[RPBE] (10-10)-oriented Zr5CuPb3 surface [P6_3/mcm]: RPBE-calculated adsorption energy E_ads for CO = -2.097 eV
[r2SCAN+D4] NbWS4 [Pm]: cell volume per atom = 19 Å³ per atom
[GGA-PBEsol] MnP-type NiGe: cell volume per atom = 13 Å³ per atom [experimental value: volume = 13.40 Å³/atom (diffraction)]
[PBE0] Zn2WO4 [C2/c]: net spin moment = 0.0 Bohr magnetons per atom
[r2SCAN+rVV10] (111)-oriented Ag16CuZn7Sn8Te8S24 surface [Cm]: surface energy = 0.6 J m-2
[an optimally tuned hybrid (PBE-based, with a spin-orbit correction)] Sr3SbBO3 [P6_3/mmc]: calculated optimally tuned hybrid-functional separation between the lowest direct gap and the fundamental gap = 0.16 eV
[r²SCAN] (01-11)-oriented MgPt2Ga2 surface [P-3m1]: work function = 4.1 eV
[r2SCAN+rVV10] 1T-NbTe2 [P-3m1] (remark: the magnetic order is undecided): net spin moment = 0.0 Bohr magnetons per atom